Relaxed structures from a DFT study of Cu on Ta's site in LiTaO3 (R3c)

They can include metastable forms and reference structures, such as a clean host or a free molecule. Learned potentials proposed many of the starting structures, and made any amorphous part.

A periodic cell (CuLi38O114Ta37, charge +2, atomic moments summing to 1.9 μB), relaxed in r2SCAN with forces of up to 0.12 eV/Å left:
190
Lattice="7.706 10.3812 4.6005 12.8434 -1.483 -4.6005 -5.1374 11.8642 -4.6005" pbc="T T T"
O 8.576 11.844 -7.692
O 8.401 8.951 -7.571
O 6.101 10.467 -7.581
Li 5.056 8.89 -7.015
Li 10.273 8.864 -6.943
Li 7.71 13.424 -6.946
Cu 7.764 10.483 -6.734
Ta 10.253 5.947 -6.181
Ta 2.577 10.372 -6.191
Ta 10.302 14.819 -6.188
O 11.691 9.14 -5.253
O 4.3 10.139 -5.252
O 6.784 14.47 -5.269
O 12.176 3.016 -5.207
O 9.281 4.614 -5.205
O 6.812 5.727 -5.215
O 11.907 5.75 -5.202
O 4.611 7.544 -5.229
O 9.593 7.499 -5.228
O 1.591 9.067 -5.185
O -0.917 10.177 -5.221
O 1.941 11.895 -5.214
O 12.173 11.956 -5.217
O 4.124 13.463 -5.202
O 9.266 13.518 -5.208
O 11.926 14.655 -5.207
O 9.631 16.369 -5.229
O 11.835 17.958 -5.208
O 9.064 10.35 -5.129
O 7.15 11.627 -5.126
Li 10.255 2.931 -4.602
Li 2.504 7.371 -4.596
Li 12.833 7.444 -4.582
O 7.7 10.405 -4.595
Li 0.017 11.854 -4.611
Li 12.846 16.336 -4.58
Li 5.1 11.825 -4.508
Li 10.275 11.96 -4.481
Li 7.809 7.238 -4.4
Ta 10.278 -0.022 -3.899
Ta 7.702 4.425 -3.887
Ta 12.8 4.454 -3.886
Ta -0.005 8.914 -3.86
Ta -2.552 13.373 -3.936
Ta 2.546 13.351 -3.872
Ta 12.852 13.365 -3.868
Ta 10.238 17.763 -3.863
Ta 15.414 17.813 -3.898
Ta 10.301 8.834 -3.831
Ta 4.938 8.907 -3.782
Ta 7.765 13.462 -3.814
O 6.164 7.649 -3.01
O 8.638 -0.22 -2.918
O 5.779 1.538 -2.926
O 10.921 1.5 -2.925
O 8.713 3.093 -2.923
O 3.581 3.154 -2.927
O 13.813 3.177 -2.858
O 6.061 4.249 -2.922
O 3.206 6.038 -2.933
O 8.336 5.97 -2.925
O 13.467 5.954 -2.874
O 11.257 7.547 -2.907
O 0.978 7.577 -2.893
O -1.652 8.699 -2.905
O 8.614 8.678 -2.937
O 13.724 8.68 -2.934
O 3.377 8.763 -2.86
O 5.739 10.426 -2.94
O 10.878 10.431 -2.939
O 16.03 10.427 -2.929
O 0.598 10.454 -2.901
O 3.546 12.028 -2.909
O 13.842 12.034 -2.924
O -1.644 12.051 -2.899
O 8.722 12.079 -2.896
O 0.878 13.149 -2.929
O 6.078 13.122 -2.947
O 16.332 13.137 -2.921
O 11.207 13.157 -2.907
O -1.925 14.914 -2.943
O 3.198 14.871 -2.914
O 13.502 14.906 -2.91
O 1 16.492 -2.935
O 6.122 16.462 -2.878
O 11.286 16.497 -2.894
O 16.412 16.49 -2.919
O 3.49 17.58 -2.94
O 8.633 17.631 -2.855
O 13.776 17.629 -2.915
O 10.899 19.324 -2.928
O 11.215 4.234 -2.844
O 8.41 14.896 -2.848
Li 7.674 1.444 -2.268
Li -0.044 5.934 -2.305
Li 15.409 5.916 -2.264
Li 5.137 5.953 -2.282
Li 7.69 10.399 -2.303
Li 12.83 10.398 -2.267
Li 5.126 14.826 -2.256
Li 15.427 14.822 -2.282
Li 0.011 14.866 -2.27
Li 7.703 19.309 -2.255
Li 10.253 5.903 -2.211
Li 2.483 10.455 -2.188
Li 10.321 14.854 -2.203
Ta 10.219 2.91 -1.587
Ta -0.005 2.979 -1.592
Ta 5.139 2.987 -1.588
Ta 7.703 7.426 -1.567
Ta 12.874 7.433 -1.552
Ta 17.958 7.401 -1.581
Ta -0.042 11.918 -1.589
Ta 5.125 11.88 -1.577
Ta 10.271 11.871 -1.562
Ta 15.412 11.858 -1.584
Ta 2.569 16.327 -1.582
Ta 12.881 16.324 -1.585
Ta 7.686 16.361 -1.567
Ta 5.147 20.761 -1.595
Ta 2.507 7.373 -1.524
Li 12.825 4.415 -0.811
O 1.939 0.065 -0.66
O 1.664 2.8 -0.669
O 6.666 6.105 -0.662
O 19.532 10.547 -0.658
O 1.646 20.551 -0.654
O 4.147 1.645 -0.637
O 6.789 2.758 -0.627
O 4.482 4.505 -0.626
O 9.655 4.452 -0.603
O 1.556 6.047 -0.588
O 11.83 6.092 -0.638
O 4.192 7.227 -0.632
O 9.336 7.189 -0.624
O 14.493 7.222 -0.601
O 1.885 8.93 -0.595
O 7.047 8.95 -0.626
O 12.188 8.944 -0.614
O 17.319 8.94 -0.638
O 9.264 10.547 -0.621
O 14.408 10.532 -0.624
O 4.1 10.558 -0.622
O 1.581 11.641 -0.615
O 17.055 11.648 -0.628
O 6.771 11.656 -0.631
O 11.93 11.652 -0.627
O 4.49 13.409 -0.634
O 9.654 13.41 -0.599
O 14.766 13.395 -0.622
O 1.554 15.006 -0.628
O 6.698 15.01 -0.613
O 11.845 15.054 -0.607
O 4.204 16.12 -0.616
O 9.339 16.119 -0.602
O 1.919 17.859 -0.628
O 7.047 17.868 -0.595
O 4.14 19.444 -0.63
Li 2.583 4.441 0.046
Li 7.702 4.461 0.042
Li 10.266 8.896 0.042
Li 2.555 13.358 0.032
Li 7.696 13.363 0.024
Li 12.827 13.356 0.027
Li 5.127 17.81 0.037
Li 5.125 8.907 0.051
Li 15.424 8.892 0.051
Ta 5.126 5.939 0.711
Ta 10.3 5.908 0.73
Ta 2.557 10.375 0.724
Ta 7.691 10.386 0.719
Ta 12.851 10.39 0.719
Ta 5.136 14.846 0.718
Ta 10.262 14.856 0.731
O 3.48 5.735 1.675
O 5.768 7.474 1.659
O 10.92 7.457 1.67
O 3.55 9.052 1.679
O 8.707 9.07 1.675
O 13.862 9.069 1.702
O 6.047 10.175 1.674
O 11.203 10.171 1.669
O 8.335 11.923 1.671
O 6.14 13.524 1.669
O 8.617 14.653 1.683
O 5.762 16.378 1.692
Li 7.696 7.428 2.318
Li 5.142 11.867 2.325
Li 10.27 11.866 2.289
Li 7.711 10.392 4.385

A periodic cell (CuLi38O114Ta37, charge -3, atomic moments summing to 1 μB), relaxed in r2SCAN:
190
Lattice="7.706 10.3812 4.6005 12.8434 -1.483 -4.6005 -5.1374 11.8642 -4.6005" pbc="T T T"
Li 7.721 10.341 -8.949
O 8.46 8.861 -7.632
O 6.137 10.526 -7.522
O 8.64 11.662 -7.508
Li 5.256 8.933 -6.807
Li 10.193 8.96 -6.818
Li 7.69 13.222 -6.778
Cu 7.705 10.36 -6.259
Ta 10.27 5.924 -6.183
Ta 2.567 10.382 -6.182
Ta 10.271 14.829 -6.177
O 12.204 3.007 -5.218
O 9.273 4.599 -5.213
O 6.781 5.729 -5.221
O 11.924 5.715 -5.225
O 9.636 7.437 -5.207
O 4.479 7.455 -5.212
O 1.56 9.062 -5.222
O 11.853 9.051 -5.215
O -0.93 10.176 -5.218
O 4.187 10.181 -5.197
O 1.919 11.92 -5.223
O 12.193 11.903 -5.221
O 4.141 13.518 -5.219
O 9.277 13.536 -5.195
O 11.925 14.623 -5.22
O 6.784 14.691 -5.197
O 9.638 16.374 -5.224
O 11.842 17.962 -5.217
O 6.694 9.078 -5.109
O 9.326 10.158 -5.11
O 6.999 12.009 -5.063
Li 10.278 2.954 -4.554
Li 12.83 7.409 -4.551
Li 7.715 7.453 -4.633
Li 5.136 11.849 -4.607
Li -0.01 11.864 -4.559
Li 10.224 11.86 -4.629
Li 12.843 16.317 -4.559
Li 2.573 7.431 -4.545
Li 7.723 16.328 -4.538
Ta 12.862 4.441 -3.888
Ta 7.704 4.462 -3.866
Ta -0.02 8.881 -3.889
Ta 5.201 8.902 -3.918
Ta 10.237 8.956 -3.923
Ta 2.579 13.342 -3.874
Ta 7.653 13.313 -3.902
Ta 12.831 13.335 -3.869
Ta 10.267 17.823 -3.885
Ta 15.442 17.795 -3.862
Ta 10.311 -0.041 -3.831
Ta -2.616 13.337 -3.837
Li 7.696 10.41 -3.662
O 8.622 -0.199 -2.912
O 5.791 1.535 -2.922
O 10.926 1.531 -2.897
O 3.574 3.12 -2.92
O 8.708 3.131 -2.918
O 13.84 3.115 -2.911
O 6.054 4.245 -2.923
O 11.198 4.248 -2.929
O 3.215 5.966 -2.907
O 8.342 5.978 -2.905
O 13.498 5.973 -2.921
O 0.992 7.57 -2.917
O 6.113 7.563 -2.865
O 11.295 7.574 -2.919
O -1.655 8.692 -2.912
O 3.477 8.677 -2.916
O 8.618 8.676 -2.911
O 13.774 8.701 -2.913
O 0.646 10.424 -2.925
O 10.94 10.419 -2.872
O 16.057 10.432 -2.914
O 5.768 10.454 -2.911
O -1.56 12.024 -2.907
O 3.574 12.036 -2.907
O 8.723 12.038 -2.908
O 13.846 12.022 -2.92
O 0.924 13.143 -2.921
O 11.201 13.141 -2.904
O 16.326 13.147 -2.911
O -1.918 14.883 -2.913
O 3.218 14.879 -2.931
O 8.355 14.942 -2.909
O 13.484 14.873 -2.924
O 16.42 16.417 -2.926
O 0.996 16.453 -2.929
O 6.124 16.494 -2.899
O 11.271 16.482 -2.923
O 3.481 17.582 -2.93
O 8.628 17.623 -2.914
O 13.773 17.588 -2.899
O 10.935 19.336 -2.915
O 6.058 13.21 -2.807
Li 7.713 1.488 -2.262
Li 0.003 5.923 -2.257
Li 15.416 5.934 -2.257
Li 10.272 5.952 -2.275
Li 2.586 10.375 -2.272
Li -0.007 14.821 -2.261
Li 10.262 14.828 -2.27
Li 15.401 14.821 -2.255
Li 7.696 19.289 -2.256
Li 5.138 5.924 -2.246
Li 12.847 10.387 -2.247
Li 5.123 14.852 -2.229
Ta 0.007 2.945 -1.567
Ta 5.133 2.949 -1.566
Ta 10.292 2.976 -1.578
Ta 2.588 7.444 -1.601
Ta 12.808 7.421 -1.606
Ta 17.996 7.425 -1.567
Ta 7.69 7.462 -1.577
Ta 10.236 11.832 -1.58
Ta 0 11.852 -1.586
Ta 5.186 11.864 -1.572
Ta 15.429 11.867 -1.558
Ta 2.555 16.308 -1.574
Ta 7.725 16.283 -1.597
Ta 12.84 16.325 -1.589
Ta 5.113 20.752 -1.569
O 4.142 19.377 -0.669
O 1.93 0.041 -0.609
O 4.145 1.64 -0.622
O 1.66 2.764 -0.613
O 6.791 2.765 -0.622
O 4.493 4.499 -0.625
O 9.623 4.509 -0.628
O 1.569 6.097 -0.622
O 6.707 6.094 -0.609
O 11.841 6.088 -0.615
O 4.212 7.209 -0.606
O 9.346 7.216 -0.617
O 14.483 7.213 -0.624
O 1.917 8.95 -0.611
O 12.199 8.948 -0.612
O 17.33 8.95 -0.613
O 4.137 10.546 -0.612
O 14.406 10.543 -0.619
O 19.549 10.542 -0.601
O 1.651 11.66 -0.621
O 11.916 11.664 -0.61
O 17.059 11.663 -0.615
O 4.479 13.386 -0.59
O 9.63 13.395 -0.615
O 14.761 13.399 -0.619
O 1.564 14.973 -0.624
O 6.707 15.001 -0.595
O 11.84 14.991 -0.623
O 4.213 16.094 -0.624
O 9.361 16.121 -0.599
O 1.899 17.819 -0.648
O 7.066 17.851 -0.623
O 1.646 20.534 -0.617
O 7.034 8.914 -0.535
O 9.311 10.539 -0.536
O 6.768 11.697 -0.528
Li 2.579 4.45 0.04
Li 7.707 4.453 0.031
Li 15.406 8.908 0.037
Li 2.566 13.343 0.047
Li 12.839 13.348 0.035
Li 5.144 17.768 0.032
Li 5.12 8.9 0.06
Li 10.28 8.886 0.057
Li 7.716 13.361 0.062
Ta 5.147 5.931 0.718
Ta 10.266 5.938 0.718
Ta 2.578 10.384 0.72
Ta 7.704 10.38 0.704
Ta 12.828 10.392 0.718
Ta 5.131 14.814 0.724
Ta 10.276 14.825 0.72
O 3.491 5.727 1.677
O 5.777 7.456 1.69
O 10.921 7.475 1.664
O 3.575 9.058 1.681
O 8.702 9.059 1.702
O 13.842 9.063 1.677
O 6.06 10.179 1.707
O 11.2 10.174 1.694
O 8.354 11.906 1.707
O 6.136 13.507 1.701
O 8.628 14.616 1.683
O 5.789 16.35 1.68
Li 7.701 7.404 2.343
Li 5.135 11.864 2.364
Li 10.278 11.858 2.359

A periodic cell (CuLi38O114Ta37, charge -1, atomic moments summing to 1 μB), relaxed in r2SCAN:
190
Lattice="7.706 10.3812 4.6005 12.8434 -1.483 -4.6005 -5.1374 11.8642 -4.6005" pbc="T T T"
Li 7.71 10.348 -9.021
O 8.375 8.924 -7.536
O 6.188 10.541 -7.469
O 8.615 11.622 -7.465
Li 10.214 8.929 -6.856
Li 5.219 8.923 -6.837
Li 7.699 13.267 -6.803
Cu 7.704 10.385 -6.265
Ta 10.278 5.913 -6.195
Ta 2.557 10.383 -6.192
Ta 10.277 14.84 -6.185
O 12.201 3.012 -5.225
O 9.274 4.603 -5.221
O 6.789 5.723 -5.231
O 11.927 5.722 -5.232
O 9.63 7.448 -5.234
O 4.522 7.477 -5.238
O 1.565 9.059 -5.228
O 6.761 9.132 -5.173
O 11.816 9.073 -5.237
O -0.924 10.175 -5.227
O 4.201 10.184 -5.225
O 9.248 10.193 -5.17
O 1.919 11.916 -5.23
O 12.195 11.913 -5.231
O 4.132 13.512 -5.228
O 9.276 13.534 -5.215
O 6.777 14.642 -5.222
O 11.926 14.626 -5.226
O 9.634 16.376 -5.232
O 11.842 17.959 -5.223
O 7.062 11.913 -5.132
Li 7.72 7.44 -4.662
Li 10.274 2.959 -4.568
Li 2.582 7.42 -4.573
Li 12.835 7.42 -4.577
Li -0.007 11.866 -4.572
Li 5.143 11.851 -4.629
Li 10.236 11.879 -4.636
Li 7.711 16.318 -4.564
Li 12.85 16.315 -4.572
Ta 12.843 4.439 -3.887
Ta 7.703 4.462 -3.873
Ta -0.013 8.894 -3.892
Ta 5.153 8.924 -3.917
Ta 10.245 8.897 -3.921
Ta 2.577 13.342 -3.877
Ta 7.68 13.327 -3.913
Ta 12.832 13.336 -3.877
Ta 10.28 17.807 -3.884
Ta 15.429 17.811 -3.856
Ta 10.308 -0.016 -3.844
Ta -2.602 13.33 -3.848
Li 7.707 10.401 -3.585
O 8.638 -0.205 -2.916
O 5.774 1.531 -2.926
O 10.93 1.53 -2.909
O 3.566 3.121 -2.922
O 8.709 3.124 -2.927
O 13.837 3.122 -2.918
O 6.053 4.238 -2.926
O 11.19 4.247 -2.93
O 3.217 5.98 -2.93
O 8.342 5.978 -2.918
O 13.481 5.981 -2.93
O 1.006 7.58 -2.927
O 6.138 7.589 -2.934
O 11.266 7.586 -2.936
O -1.652 8.694 -2.924
O 3.503 8.697 -2.936
O 8.617 8.684 -2.931
O 13.762 8.694 -2.934
O 0.642 10.429 -2.927
O 10.898 10.43 -2.946
O 16.061 10.425 -2.917
O 5.778 10.451 -2.932
O -1.573 12.019 -2.916
O 3.569 12.033 -2.915
O 8.713 12.04 -2.921
O 13.852 12.023 -2.924
O 0.914 13.141 -2.93
O 11.201 13.137 -2.918
O 16.336 13.137 -2.916
O 6.053 13.169 -2.892
O -1.935 14.873 -2.915
O 3.21 14.882 -2.933
O 8.348 14.898 -2.929
O 13.488 14.876 -2.929
O 16.417 16.448 -2.925
O 1.001 16.471 -2.931
O 6.132 16.486 -2.922
O 11.275 16.475 -2.923
O 3.485 17.592 -2.929
O 8.631 17.602 -2.926
O 13.768 17.588 -2.919
O 10.934 19.33 -2.923
Li 7.703 1.483 -2.269
Li 0.004 5.928 -2.27
Li 5.144 5.936 -2.275
Li 10.263 5.945 -2.273
Li 15.413 5.934 -2.269
Li 2.579 10.383 -2.274
Li 12.831 10.386 -2.279
Li -0.006 14.83 -2.27
Li 5.127 14.838 -2.261
Li 10.265 14.82 -2.277
Li 15.41 14.821 -2.266
Li 7.7 19.282 -2.27
Ta -0.004 2.947 -1.579
Ta 5.129 2.957 -1.573
Ta 10.269 2.978 -1.584
Ta 2.573 7.418 -1.593
Ta 12.84 7.418 -1.593
Ta 18.003 7.416 -1.576
Ta 7.692 7.462 -1.587
Ta 10.233 11.835 -1.588
Ta 0.007 11.866 -1.591
Ta 5.18 11.858 -1.581
Ta 15.422 11.862 -1.568
Ta 2.559 16.316 -1.575
Ta 7.714 16.296 -1.599
Ta 12.848 16.308 -1.595
Ta 5.121 20.765 -1.58
O 1.921 0.046 -0.609
O 4.121 1.647 -0.607
O 1.631 2.75 -0.588
O 6.78 2.761 -0.627
O 4.487 4.498 -0.629
O 9.623 4.505 -0.629
O 1.572 6.095 -0.625
O 6.696 6.1 -0.637
O 11.836 6.097 -0.63
O 4.216 7.215 -0.626
O 9.344 7.215 -0.63
O 14.487 7.218 -0.627
O 1.929 8.948 -0.629
O 7.033 8.916 -0.553
O 12.193 8.946 -0.631
O 17.36 8.934 -0.583
O 4.135 10.548 -0.624
O 9.31 10.537 -0.553
O 14.412 10.538 -0.623
O 19.547 10.536 -0.605
O 11.917 11.648 -0.64
O 17.064 11.643 -0.602
O 1.643 11.659 -0.622
O 4.49 13.393 -0.62
O 9.634 13.391 -0.625
O 14.769 13.391 -0.623
O 1.565 14.984 -0.626
O 6.707 14.993 -0.616
O 11.843 14.995 -0.623
O 4.215 16.101 -0.627
O 9.356 16.108 -0.62
O 1.921 17.838 -0.631
O 7.067 17.844 -0.629
O 4.14 19.427 -0.622
O 1.655 20.548 -0.615
O 6.766 11.697 -0.548
Li 2.571 4.442 0.038
Li 7.699 4.455 0.025
Li 10.277 8.886 0.047
Li 15.42 8.905 0.035
Li 2.571 13.346 0.035
Li 12.838 13.34 0.024
Li 5.139 17.783 0.027
Li 5.122 8.902 0.051
Li 7.716 13.358 0.05
Ta 5.145 5.933 0.706
Ta 10.265 5.941 0.715
Ta 2.578 10.381 0.716
Ta 7.703 10.38 0.694
Ta 12.829 10.389 0.705
Ta 5.133 14.816 0.709
Ta 10.273 14.825 0.714
O 3.49 5.727 1.665
O 5.778 7.456 1.686
O 10.915 7.471 1.669
O 3.573 9.063 1.684
O 8.706 9.062 1.695
O 13.845 9.062 1.666
O 6.06 10.174 1.698
O 11.2 10.176 1.687
O 8.347 11.91 1.697
O 6.135 13.509 1.693
O 8.632 14.617 1.684
O 5.787 16.355 1.669
Li 7.706 7.412 2.341
Li 10.268 11.859 2.348
Li 5.141 11.858 2.352

A periodic cell (CuLi38O114Ta37, charge +1, atomic moments summing to 2.7 μB), relaxed in r2SCAN with forces of up to 0.17 eV/Å left:
190
Lattice="7.706 10.3812 4.6005 12.8434 -1.483 -4.6005 -5.1374 11.8642 -4.6005" pbc="T T T"
O 8.357 9.051 -7.575
O 6.054 10.509 -7.592
O 8.595 11.819 -7.631
Li 5.08 8.907 -6.98
Li 10.268 8.862 -7.037
Li 7.675 13.367 -6.858
Cu 7.617 10.639 -6.562
Ta 10.283 5.922 -6.18
Ta 2.588 10.386 -6.186
Ta 10.287 14.833 -6.179
O 4.311 10.142 -5.254
O 7.04 12.008 -5.307
O 12.2 3.027 -5.218
O 9.275 4.612 -5.217
O 6.819 5.733 -5.214
O 11.936 5.736 -5.216
O 4.633 7.545 -5.219
O 9.646 7.463 -5.177
O 1.61 9.066 -5.192
O 11.701 9.126 -5.224
O -0.909 10.174 -5.222
O 1.949 11.897 -5.21
O 12.192 11.945 -5.219
O 4.135 13.503 -5.2
O 9.308 13.518 -5.208
O 6.786 14.668 -5.225
O 11.936 14.651 -5.21
O 9.652 16.378 -5.219
O 11.858 17.964 -5.206
O 7.549 9.292 -5.068
O 8.712 9.919 -5.026
Li 10.275 2.969 -4.566
Li 2.531 7.37 -4.599
Li 12.87 7.412 -4.58
Li 5.185 11.84 -4.638
Li 0.018 11.855 -4.585
Li 12.877 16.344 -4.573
Li 7.729 16.283 -4.543
Li 7.794 7.258 -4.415
Li 10.374 12.057 -4.412
Ta 7.665 13.267 -3.963
Ta 10.261 0.034 -3.9
Ta 7.706 4.42 -3.865
Ta 0.003 8.874 -3.896
Ta -2.575 13.389 -3.903
Ta 2.57 13.352 -3.864
Ta 12.869 13.373 -3.884
Ta 10.289 17.774 -3.861
Ta 15.435 17.879 -3.854
Ta 12.812 4.441 -3.845
Ta 10.346 8.757 -3.775
Ta 4.978 8.914 -3.78
O 6.168 7.64 -2.971
O 5.807 10.425 -2.958
O 10.874 10.424 -2.987
O 8.725 12.011 -2.952
O 8.615 -0.194 -2.922
O 5.774 1.53 -2.934
O 10.905 1.551 -2.932
O 3.578 3.136 -2.936
O 8.701 3.111 -2.91
O 13.836 3.137 -2.896
O 6.056 4.246 -2.919
O 11.168 4.252 -2.915
O 3.215 6.025 -2.945
O 8.333 5.975 -2.917
O 13.498 5.965 -2.894
O 11.285 7.473 -2.864
O 1.005 7.567 -2.905
O -1.643 8.68 -2.926
O 13.732 8.668 -2.934
O 3.416 8.759 -2.869
O 0.588 10.43 -2.902
O 16.034 10.431 -2.932
O -1.636 12.048 -2.892
O 3.544 12.009 -2.904
O 13.842 12.032 -2.926
O 0.896 13.134 -2.923
O 6.04 13.121 -2.933
O 11.21 13.141 -2.927
O 16.325 13.144 -2.927
O -1.901 14.915 -2.941
O 3.2 14.878 -2.913
O 8.318 14.866 -2.945
O 13.516 14.906 -2.911
O 1.004 16.491 -2.915
O 6.121 16.467 -2.898
O 11.301 16.489 -2.885
O 16.423 16.533 -2.89
O 3.486 17.598 -2.909
O 8.635 17.584 -2.927
O 13.783 17.638 -2.901
O 10.918 19.329 -2.916
O 8.687 8.657 -2.825
Li 7.693 1.478 -2.253
Li -0.023 5.925 -2.266
Li 5.14 5.942 -2.272
Li 15.433 5.918 -2.26
Li 12.838 10.379 -2.275
Li 0.01 14.849 -2.274
Li 5.13 14.821 -2.271
Li 10.256 14.824 -2.291
Li 15.446 14.85 -2.266
Li 7.709 19.258 -2.258
Li 10.24 5.872 -2.191
Li 2.484 10.432 -2.198
Li 7.714 10.374 -2.241
Ta -0.001 2.981 -1.586
Ta 5.134 2.974 -1.577
Ta 10.269 2.961 -1.554
Ta 17.976 7.428 -1.577
Ta -0.039 11.891 -1.597
Ta 5.13 11.872 -1.589
Ta 10.264 11.862 -1.577
Ta 15.398 11.872 -1.587
Ta 7.714 16.256 -1.615
Ta 12.895 16.315 -1.578
Ta 2.569 16.353 -1.562
Ta 5.148 20.78 -1.583
Ta 2.521 7.365 -1.529
Ta 7.702 7.415 -1.543
Ta 12.905 7.386 -1.524
O 1.672 2.793 -0.667
O 11.923 11.624 -0.654
O 1.94 0.075 -0.647
O 4.147 1.639 -0.626
O 6.782 2.745 -0.621
O 4.486 4.498 -0.622
O 9.623 4.506 -0.621
O 1.565 6.052 -0.59
O 6.682 6.078 -0.635
O 11.866 6.084 -0.58
O 4.212 7.215 -0.641
O 9.346 7.196 -0.596
O 14.539 7.228 -0.601
O 1.905 8.924 -0.607
O 7.043 8.94 -0.605
O 12.208 8.925 -0.62
O 17.321 8.964 -0.64
O 4.108 10.546 -0.627
O 9.264 10.543 -0.626
O 14.415 10.535 -0.621
O 19.54 10.565 -0.639
O 1.587 11.629 -0.618
O 6.777 11.646 -0.635
O 17.053 11.678 -0.646
O 4.489 13.39 -0.621
O 9.649 13.395 -0.622
O 14.755 13.399 -0.62
O 1.568 15.001 -0.618
O 6.697 14.984 -0.613
O 11.867 15.04 -0.6
O 4.218 16.114 -0.615
O 9.369 16.084 -0.647
O 7.1 17.837 -0.631
O 1.94 17.868 -0.603
O 4.149 19.468 -0.602
O 1.652 20.566 -0.643
Li 7.698 4.442 0.043
Li 10.277 8.897 0.05
Li 2.553 13.336 0.023
Li 7.701 13.342 0.026
Li 12.828 13.342 0.035
Li 5.153 17.809 0.019
Li 2.578 4.44 0.059
Li 5.119 8.904 0.054
Li 15.435 8.91 0.053
Ta 5.133 5.939 0.723
Ta 10.28 5.932 0.742
Ta 2.557 10.375 0.726
Ta 7.697 10.386 0.729
Ta 12.856 10.375 0.718
Ta 5.129 14.833 0.718
Ta 10.276 14.847 0.72
O 3.483 5.74 1.673
O 5.77 7.476 1.667
O 10.92 7.465 1.687
O 3.56 9.056 1.68
O 8.708 9.068 1.682
O 13.86 9.057 1.702
O 6.049 10.189 1.677
O 11.202 10.173 1.663
O 8.345 11.927 1.665
O 6.141 13.52 1.674
O 8.629 14.648 1.667
O 5.769 16.364 1.691
Li 5.127 11.875 2.322
Li 10.273 11.871 2.316
Li 7.693 7.434 2.354
Li 7.712 10.392 4.586
